First-principles data

PBE predicts that La5Fe4AuAl15 [I4mm] has a highest spin magnetic moment among all atomic sites of 1.940 Bohr magnetons.
PBE gives a 2D form of CrFeBr₆ (under an in-plane biaxial strain of -0.8%) (remark: not the ground state) a highest spin magnetic moment among all atomic sites of 3.796 Bohr magnetons, an E_strain of 0.579 meV/atom and a mean in-plane 2D stress (positive = tensile) of -0.267 N/m.
PBE predicts that Ba₂CaMnP₃ [Cmce, No. 64] has a highest spin magnetic moment among all atomic sites of 2.860 Bohr magnetons.
Measurements on LiFePO4 (Pnma) find an ordered moment of 4.09 μB (olivine, orthorhombic, for Fe, quoted from earlier work). PBE+U predicts that olivine LiFePO₄ has a highest spin magnetic moment among all atomic sites of 3.760 Bohr magnetons.
Measurements on unstrained V4GaS8 (rhombohedral lacunar spinel, R3m) find an ordered moment of 0.22 μB (for V, 1.5 K, powder neutron diffraction). r2SCAN predicts that V₄GaS₈ [F4̄3m, No. 216] (+2.4% [001] uniaxial strain) has a highest spin magnetic moment among all atomic sites of 1.272 Bohr magnetons.
PBE+U gives GdTiB₃C [Pbam, No. 55] a highest spin magnetic moment among all atomic sites of 6.870 Bohr magnetons.
In experiments on Fe2PO5 (Pnma), the ordered moment is 4.22 μB (for Fe, the larger of two iron sites, at 12.1 K). PBEsol gives β-Fe₂PO₅ a highest spin magnetic moment among all atomic sites of 3.699 Bohr magnetons.
PBE predicts that Ca₇Ni₄Sn₁₃ [P4/m, No. 83] has a highest spin magnetic moment among all atomic sites of 0.000 Bohr magnetons.
PBE+U gives Na₃Li₃NiO₄ [P6₃mc, No. 186] a highest spin magnetic moment among all atomic sites of 1.740 Bohr magnetons.
PBE+U predicts that Mn₄V₃PbO₁₂ [R3̄, No. 148] has a highest spin magnetic moment among all atomic sites of 4.510 Bohr magnetons.
PBEsol gives NdOCl [Cmme] a highest spin magnetic moment among all atomic sites of 2.825 Bohr magnetons.
PBE+U predicts that Fe2SeO6 [P321] has a highest spin magnetic moment among all atomic sites of 4.290 Bohr magnetons.